DFT results

Q: What does r2SCAN+rVV10 give for the (02-21) surface of Mg2Ni3P [R-3m] (no spin)?
A: The surface energy γ is 1.83 J/m2.

Task: estimate the HSE result for AsC36Ga12N11Si36 [Cm, monoclinic].
Answer: calculated Eg (with SOC) 3.29 eV

Task: estimate the r²SCAN result for the (112) surface of In2IrLa [Cmcm, orthorhombic].
Answer: E_vac − EF 3.74 eV

Task: estimate the r²SCAN result for a neutral O vacancy in Ag2InGaO4 [P-3m1].
Answer: vacancy-induced change in total magnetic moment 0.00 Bohr magnetons

Task: estimate the r2SCAN+rVV10 result for La4ZnSe3 [I4/mmm].
Answer: density ρ 6.22 g/cm^3, ΔE vs. competing phases 14 meV per atom, atomization energy per atom 5.11 eV atom⁻¹ and electronic density of states at the Fermi level N(EF) 0.46 per eV per atom

Q: What does r²SCAN give for Pd2SrZn4 [P42/mnm, tetragonal]?
A: The calculated electronic band gap is 0.00 eV.

Task: estimate the a search for hops corrected in HSE06 (with a learned potential, which alone relaxed some or all structures) result for LiYF4 [I41/a] (ion: F, by: vacancy, directions: 3).
Answer: HSE06 hybrid-functional 3D percolation barrier for fluorine vacancy hopping 0.45 eV

Q: What does r2SCAN+U give for O7SbVY2 [Imma, orthorhombic]?
A: The volume per atom is 12.2 Å³ per atom.

Q: What does r2SCAN+U+rVV10 give for ilmenite-type O3SnTi?
A: The incompressibility is 44 GPa.
In the lab, it shows a bulk modulus of 23 GPa (synchrotron powder diffraction in a diamond anvil cell to 19 GPa).

Task: estimate the HSE result for Zn2SiO4 (zinc silicate) [I-42d, tetragonal].
Answer: calculated Eg^dir 4.85 eV
In experiments on Zn2SiO4 (willemite, R-3), the band gap is 5.4 eV.

Task: estimate the r²SCAN result for Co4PrTh [Pmmm, orthorhombic] (remark: 4f moments left out).
Answer: largest site-resolved magnetic moment 1.73 Bohr magnetons, magnetic polarization J 0.00 T, magnitude of the spin polarisation P at the Fermi energy 0.00 % and energetic preference for ferromagnetism over the lowest-lying alternative ordering -34 meV per magnetic atom

Task: estimate the r2SCAN+rVV10 result for AuGe4K3 [Pmmn, orthorhombic].
Answer: formation enthalpy -0.30 eV atom⁻¹

Task: estimate the LDA against the same mixture relaxed again result for Zr3AlC2 MAX phase [P63/mmc] (compare: mixture).
Answer: LDA energy relative to the mixture of competing phases 5 meV per atom

Q: What does r2SCAN+rVV10 give for ordered ZnTe0.5Se0.5 [I-42d, tetragonal]?
A: The shear modulus of elasticity is 27 GPa and the Young's modulus of elasticity is 71 GPa.

Q: What does r²SCAN give for WC-type zirconium monosulfide?
A: The net spin moment is 0.00 μ_B/atom.

Q: What does r²SCAN give for Co12Pt17 [I-43m, cubic]?
A: The net spin moment is 1.10 μ_B/atom.

Q: What does r²SCAN give for alpha-magnesium pyrovanadate?
A: The shear modulus of elasticity is 57 GPa and the Young's modulus of elasticity is 143 GPa.

Task: estimate the r²SCAN result for the (110) surface of Ca2Ru2O7 [Fd-3m].
Answer: molecular H2 adsorption energy (DFT, r2SCAN) -0.22 eV

Q: What does r2SCAN+rVV10 give for the (110) surface of ordered Hg0.75Cd0.25Te [P-43m, cubic]?
A: The surface energy γ is 0.29 J/m2.

Task: estimate the HSE result for AlS (aluminum monosulfide) [P63/mmc, hexagonal].
Answer: calculated Eg^dir 3.26 eV

Task: estimate the HSE result for Ba24MnMo7O48 [P1, triclinic].
Answer: calculated electronic band gap 1.50 eV

Q: What does r2SCAN+rVV10 give for a neutral cadmium monovacancy in CdInSbTe [R3m, rhombohedral] (Cd-rich growth conditions)?
A: The formation enthalpy is 2.04 eV.

Q: What does r²SCAN give for the (210) surface of BNiW [Pnma, orthorhombic] (remark: on (210), O next to W, H to B, Ni and W)?
A: The kinetic barrier to dissociation of surface-bound H2O with the r2SCAN meta-GGA is 0.78 eV and the H2O dissociation TS energy (r2SCAN) is -0.262 eV.

Task: estimate the r²SCAN result for C2NbTa2 [R-3m, rhombohedral].
Answer: density ρ 12.42 g/cm^3, ΔE vs. competing phases 11 meV per atom, atomization energy per atom 8.21 eV atom⁻¹ and electronic density of states at the Fermi level N(EF) 0.27 per eV per atom

Task: estimate the r²SCAN result for Fe65Si63 [Pm-3m, cubic] (NM calculation).
Answer: density ρ 6.91 g/cm^3, atomization energy per atom 4.92 eV atom⁻¹ and electronic density of states at the Fermi level N(EF) 0.103 per eV per atom

Task: estimate the r²SCAN result for HfPtSi [Pnma].
Answer: incompressibility 206 GPa

Q: What does r²SCAN give for the (11-20) surface of PdPtBi2 [P-3m1]?
A: The DFT-r2SCAN adsorption energy of atomic hydrogen is -0.25 eV.

Q: What does r²SCAN give for O10SnTi4 [P-421m, tetragonal]?
A: The net spin moment is 0.00 μ_B/atom.

Q: What does HSE give for KNbN2 [Pbca]?
A: The calculated electronic band gap is 3.18 eV.

Task: estimate the HSE result for Mo2O11P2 [Pnma, orthorhombic].
Answer: calculated Eg^dir 4.31 eV and calculated Eg (with SOC) 4.22 eV

Task: estimate the HSE06+D3 result for MgHg2CdTe4 [I-42m].
Answer: net spin moment 0.00 μ_B/atom

Q: What does r²SCAN give for Cr7Tc [R-3m, rhombohedral]?
A: The formation enthalpy is 0.04 eV atom⁻¹.